Simulation summary

PBEsol+DMFT gives Ta₃W₂Ru (space group P4/mmm, No. 123) a largest screened d-shell local moment in the paramagnetic phase of 0.065 μB, an instantaneous d-shell moment (maximum over sites) of 1.494 μB and a quasiparticle mass renormalization of 1.025.

r2SCAN predicts that Cu₂PS₄ (space group I4̄2m, No. 121) (+2.4% biaxial strain in the (001) plane) has an average volume per atom of 19.6 Å3/atom.

HSE06 predicts that In₄N₃Sb (space group R3m, No. 160) has an average volume per atom of 19.7 Å3/atom.

PET-OMAD-S (machine-learned potential) gives Ir4NiSi2 (space group R-3m) (+4.5% biaxial strain in the (0001) plane) a lowest zone-center optical phonon frequency (negative if imaginary) of 77.47 cm⁻¹.

r2SCAN gives NaAuSnSe₂ (space group P2/c, No. 13) a conduction-band effective mass of 0.33 m₀.

r2SCAN predicts that Sc₂InC (space group R3̄m, No. 166) (remark: without LO-TO splitting) has a highest phonon wavenumber at q = 0 (without LO–TO splitting) of 510 cm⁻¹.

PBEsol predicts that WCu5 (space group P-62m) has an elastic modulus C33 of 335.4 GPa, an elastic modulus C44 of 54.10 GPa, a Drude ħω_p (rms average over x, y and z) of 3.067 eV, a bare in-plane plasma frequency ω_p,ab of 3.054 eV, an orientation-averaged ρλ product of 19.18 10⁻¹⁶ Ω m² and a ρ_0λ within the basal plane of 21.27 10⁻¹⁶ Ω m².

HSE06+D3(BJ) predicts that Al2HfN2 (space group R-3m) (on the lattice of Sc2HfN2) has a DOS near E_F (about ±0.2 eV) of 0.266 states/eV per atom.

r2SCAN predicts that rhombohedral BaTiO₃ (+0.8% biaxial strain in the (0001) plane) has an elastic strain energy of 1.637 meV atom⁻¹ and an average in-plane normal stress (+ tensile, − compressive) of 2.472 GPa.

optB88-vdW gives K₂LuGaO₄ (space group P2/m, No. 10) a conduction-band effective mass of 0.32 m₀.

PBEsol predicts that Sr₂Pd₃ (space group Immm, No. 71) (remark: without LO-TO splitting) has a highest phonon wavenumber at q = 0 (without LO–TO splitting) of 193 cm⁻¹.

r2SCAN gives ZrSi₂C₃ (space group Imm2, No. 44) (-1.5% uniaxial strain along [010]) (remark: without LO-TO splitting) a highest phonon wavenumber at q = 0 (without LO–TO splitting) of 798 cm⁻¹.

LDA gives Sr₂CaPbTe₄ (space group P2/m, No. 10) (+0.5% uniaxial strain along [001]) an elastic strain energy of 0.125 meV atom⁻¹ and an axial stress under uniaxial loading (tensile positive) of 0.238 GPa.

LDA predicts that YVSe₄ (space group I4₁/a, No. 88) has a formation energy per atom of -0.93 eV/atom.

HSE06 gives In₂Al₂P₃Sb (space group R3m, No. 160) (+1% biaxial strain in the (11-20) plane) an ε_⊥ (normal to the (112̄0) plane) of -0.613 %.

WC gives Cs₄H₂ClBr (space group P2/m, No. 10) (at 6 GPa) an average volume per atom of 27.7 Å3/atom.

LDA predicts that Mo₂RhCu (space group Pmmm, No. 47) (on the lattice of Mo2RhPt) has a DOS near E_F (about ±0.2 eV) of 0.710 states/eV per atom and a mean carrier speed at the Fermi energy of 4.346 10⁵ m/s.

rVV10 predicts that Y3Pd2Cu (space group P4/mmm) has a DOS near E_F (about ±0.2 eV) of 0.618 states/eV per atom.

r2SCAN gives In₃Ga₂P₂Sb₃ (space group R3m, No. 160) (on the lattice of In3Al2P2Sb3) (remark: doubtful: differences from other cells or methods may come from unequal k-meshes, smearings or other settings) a lowest zone-center optical phonon frequency (negative if imaginary) of 27.58 cm⁻¹.

r2SCAN predicts that Mg2Cd3Se3Te2 (space group R3m) (-1.2% uniaxial strain along [0001]) has an elastic strain energy of 0.767 meV atom⁻¹ and an axial stress under uniaxial loading (tensile positive) of -0.670 GPa.

TM predicts that MgCdGe₂Bi₄ (space group I4̄, No. 82) has a DOS near E_F (about ±0.4 eV) of 0.139 states/eV per atom.

HSE12s gives monoclinic BaBiO₃ (space group C2/m, No. 12) (+2% biaxial strain in the (001) plane) an average volume per atom of 16.5 Å3/atom. When unstrained BaBiO3 (C2/m) is measured, the volume is 16.35 Å³/atom (diffraction).

HSE06 gives YNiSi2 (space group R-3m) a DOS near E_F (about ±0.2 eV) of 0.245 states/eV per atom and a mean carrier speed at the Fermi energy of 7.789 10⁵ m/s.

mBEEF gives Fe₂Co (space group P3̄m1, No. 164) a DOS near E_F (about ±0.2 eV) of 0.344 states/eV per atom, a spin polarisation near the Fermi level of -22.69 % and a highest spin magnetic moment among all atomic sites of 2.853 μB.

PET-OMat-S (machine-learned potential) gives In₃GaP₂Sb₂ (space group C2, No. 5) a modulus of rigidity (Hill average) of 27.20 GPa, a Hill-averaged Young's modulus of 68.68 GPa, a max. Γ phonon freq. (computed cell) of 311.6 cm⁻¹, an energy relative to the composition-weighted average of In₂PSb and Ga₂PSb in their I4̄2d forms of 6.015 meV atom⁻¹, a VRH Poisson's ratio of 0.263 and a H_V (empirical estimate) of 4.107 GPa.

PBEsol gives NaC2O2 (space group C2/m) (remark: without LO-TO splitting) a highest phonon wavenumber at q = 0 (without LO–TO splitting) of 1818 cm⁻¹.

OFR2 predicts that Lu₃TaN₄ (space group Cmmm, No. 65) has a calculated energy gap of 0.00 eV.

PBEsol gives AuAg₃ (space group I4/mmm, No. 139) an electrical resistivity at 300 K of 2.2 μΩ·cm.

HSE06 gives CsRbZn₂Bi₂ (space group P4mm, No. 99) a calculated energy gap of 0.00 eV.

r2SCAN gives WPt5 (space group P-62m) (at 3 GPa) (remark: without LO-TO splitting) a highest phonon wavenumber at q = 0 (without LO–TO splitting) of 188 cm⁻¹.

PET-MAD-S 1.6 (machine-learned potential) gives TaVS5 (space group P-1) an average volume per atom of 19.0 Å3/atom.

PBEsol gives Sr₃AsFBr₂ (space group P4/mmm, No. 123) an elastic modulus C13 of 8.09 GPa, an elastic modulus C33 of 78.86 GPa, an elastic modulus C44 of 14.13 GPa, a VRH Poisson's ratio of 0.238, a longitudinal wave velocity of the polycrystalline aggregate of 4.019 km s⁻¹ and a transverse wave speed c_T in a polycrystalline solid of 2.357 km s⁻¹.